First-principles data

PBE+D3(BJ) gives Au6STeCl2 (C2, no. 5) (remark: doubtful) a DOS within ~0.2 eV of EF of 0.101 states/eV per atom.
PBE predicts that BC8 Ge has a DOS within ~0.2 eV of EF of 0.206 states/eV per atom.
LDA gives AgPb3 (P6_3/mmc, no. 194) a DOS within ~0.2 eV of EF of 0.432 states/eV per atom.
RPBE gives Ge2SiC (Pmm2, no. 25) (+1% uniaxial deformation along [010]) a DOS within ~0.2 eV of EF of 0.222 states/eV per atom and a mean Fermi speed of 9.106 10⁵ m/s.
In experiments on ScCu2 (I4/mmm), the melting point is 1263 K. PBEsol gives ScCu2 (I4/mmm, no. 139) a DOS within ~0.2 eV of EF of 0.390 states/eV per atom, a mean Fermi speed of 5.000 10⁵ m/s and a Tm of 1102 K.
r²SCAN predicts that rock-salt GaAs has a DOS within ~0.2 eV of EF of 0.532 states/eV per atom, a mean Fermi speed of 9.322 10⁵ m/s and a ΔE relative to the WZ phase of 391.5 meV per atom.
r²SCAN gives HfRuB (P-62m) a DOS within ~0.2 eV of EF of 0.223 states/eV per atom.
LDA gives AuNiO2 (P6_3/mmc, no. 194) (+3% uniaxial deformation along [1-100]) a DOS within ~0.2 eV of EF of 0.597 states/eV per atom, a spin polarisation of the electronic states near the Fermi level of 38.51 % and a largest atomic spin magnetic moment of 0.414 μ_B.
PBE gives BaAl4 (I4/mmm, no. 139) (biaxially strained by +1.5% in the (001) plane) a DOS within ~0.2 eV of EF of 0.277 states/eV per atom, a strain energy per atom of 3.199 meV per atom and an average in-plane normal stress (+ tensile, − compressive) of 1.375 GPa.
PBEsol gives D022 TiAl3 (I4/mmm) (+3% biaxial strain in the (001) plane, other dimensions held) a DOS within ~0.2 eV of EF of 0.514 states/eV per atom, a mean Fermi speed of 4.109 10⁵ m/s and an average in-plane normal stress (+ tensile, − compressive) of 7.566 GPa.
LDA predicts that PtSTe (P3m1, no. 156) has a DOS within ~0.2 eV of EF of 0.275 states/eV per atom and a mean Fermi speed of 4.627 10⁵ m/s.
r²SCAN predicts that ZrTi3Si2Ge2 (Pm, no. 6) has a DOS within ~0.2 eV of EF of 0.365 states/eV per atom.